DFT (PBEsol) predicts that cubic ordered ScAuSn0.25Ge0.75 (No. 215) has an average volume per atom of 20.4 Å^3/atom.
DFT (r2SCAN) gives tetragonal Cs2SrMgBi2 (No. 115) an average volume per atom of 44.5 Å^3/atom.
PET-MAD-S 1.6 (machine-learned potential) predicts that Li2InAlSeS3 (P1) (+0.8% biaxial strain in the (001) plane) has an average volume per atom of 22.3 Å^3/atom.
DFT (PBEsol) gives tetragonal RuIrNi2Si8 (No. 123) an average volume per atom of 14.0 Å^3/atom.
DFT (PBEsol) predicts that cubic ZrIrZnIn (No. 216) has an average volume per atom of 17.0 Å^3/atom.
MS-PBEl predicts that CoNiAgIr (Pmm2) (+0.5% uniaxial strain along [010]) has an average volume per atom of 13.6 Å^3/atom.
DFT (PBEsol) predicts that cubic ordered Sn0.25Ge0.75Te (No. 221) has an average volume per atom of 27.0 Å^3/atom.
PET-MAD-S 1.6 (machine-learned potential) predicts that Nb4N3 (R-3m) has an average volume per atom of 12.1 Å^3/atom.
DFT (LDA) gives monoclinic SnPbF2Br2 (No. 6) an average volume per atom of 24.4 Å^3/atom.
DFT (r2SCAN) predicts that monoclinic K2InCl5 (No. 5) has an average volume per atom of 34.8 Å^3/atom.
r2SCAN+SOC predicts that orthorhombic rhodium aluminide (No. 67) has an average volume per atom of 13.8 Å^3/atom.
DFT (PBEsol) gives tetragonal NaGaSi (No. 129) an average volume per atom of 20.5 Å^3/atom.
hybrid DFT (HSE06) gives monoclinic Sn5GeSi3C3 (No. 8) (ε_biax = +2% in the (010) plane) an average volume per atom of 21.0 Å^3/atom.
DFT (PBEsol) predicts that trigonal Fr2KI3 (No. 164) has an average volume per atom of 53.1 Å^3/atom.
DFT (r2SCAN) gives monoclinic CuHg2InTe4 (No. 8) an average volume per atom of 32.8 Å^3/atom.
DFT (PBEsol) gives monoclinic BaMg2Sb2 (No. 15) an average volume per atom of 30.9 Å^3/atom. Experimentally, BaMg2Sb2 (P-3m1) has a volume of 31.92 Å³/atom (diffraction).